LiAuI4 (P21/c): theory against experiment

Volume
- calculated, HSE06+D3: 31.17 Å³/atom
- calculated, r²SCAN+D4: 33.96 Å³/atom
- calculated, PBE+D3(BJ): 31.93 Å³/atom
- calculated, MACE-MPA-0+D3(BJ) (machine-learned potential): 32.23 Å³/atom
- calculated, optB86b-vdW: 32.86 Å³/atom
- calculated, r²SCAN+D3(BJ): 33.58 Å³/atom
- calculated, rev-vdW-DF2: 32.97 Å³/atom
- calculated, PET-OMAD-S+D3(BJ) (machine-learned potential): 29.24 Å³/atom
- calculated, DFT-PBE: 36.78 Å³/atom
- calculated, r²SCAN+rVV10: 33.21 Å³/atom
- lab: 33.09 Å³/atom (diffraction)